DFT results

When Rb3CrO4 in I-42m (using the K3CrO4 cell parameters) is calculated with LDA+U, the largest single-site spin moment (m_max) is 1.016 μ_B.
We ran hybrid DFT (HSE06) on chalcopyrite-type CuPN2 (under uniaxial strain of -0.8% in the [001] direction) and found that its unit-cell edge length a is 4.497 Å, its cell parameter along the c axis is 7.561 Å, its D_calc is 5.323 g/cm³, its average nearest-neighbor distance ⟨dNN⟩ is 1.757 Å, its shortest N–X distance (X in the first shell) is 1.636 Å and its maximum distance from N to its first-shell neighbors is 1.636 Å. When unstrained CuPN2 (I-42d) is measured, a = 4.503, c = 7.616 Å (powder X-ray diffraction).
We ran DFT (r2SCAN) on In2Al2PAs3 in Cmmm (4 GPa) and found that its mean atomic volume is 19.4 Å³ per atom.
When ε-Ag3Sn is calculated with r²SCAN+D3(BJ)-ATM, the density of states within about 0.2 eV of the Fermi energy is 0.268 states/eV per atom.
When Cr2VNb2N5 in P-1 (C2/m order) is calculated with hybrid DFT (HSE06), the net magnetic moment μ is 0.61 Bohr magnetons per atom.
When SnPtS4 in P2/c is calculated with PET-OMat-S (machine-learned potential), the shear modulus (VRH average) is 27.23 GPa, the VRH-averaged elastic modulus E is 67.37 GPa, the Γ-point frequency of the computational cell's topmost phonon branch is 335.3 1/cm, the ΔE relative to the Imma configuration is -5.864 meV per atom, the ν_VRH is 0.237 and the longitudinal acoustic velocity (polycrystalline average) is 3.844 km s⁻¹.
When Sc2VAsO8 in I-4 (under uniaxial strain of -1% in the [001] direction) is calculated with hybrid DFT (HSE06), the electron effective mass m* is 3.22 mₑ.
When NbC2 in P6/mmm (on the lattice of NbB2) is calculated with MS2, the density of states within about 0.2 eV of the Fermi energy is 0.493 states/eV per atom and the mean carrier speed at the Fermi energy is 7.780 10⁵ m/s.
When MgCdS2 in P3m1 (+2% biaxial strain in the (10-10) plane, other dimensions held) is calculated with hybrid DFT (HSE06), the average nearest-neighbor distance ⟨dNN⟩ is 2.512 Å, the shortest Mg–X distance (X in the first shell) is 2.494 Å and the maximum distance from Mg to its first-shell neighbors is 2.512 Å.
We ran DFT (r2SCAN) on Mn5Rh in Amm2 (remark: doubtful: a missing or small moment may come from starting with too little spin, or none) and found that its enthalpy of formation is 0.42 eV per atom.
We ran HSE06+D3(BJ) on C6H8N2O2 in P21/c (at 2 GPa) and found that its electron effective mass m* is 2.24 mₑ.
When orthorhombic BeSiN2 in Pna21 (-1% biaxial strain in the (010) plane) is calculated with DFT (PBEsol), the mean atomic volume is 8.2 Å³ per atom. Experimentally, unstrained BeSiN2 (Pna21) has a volume of 8.36 Å³/atom (diffraction).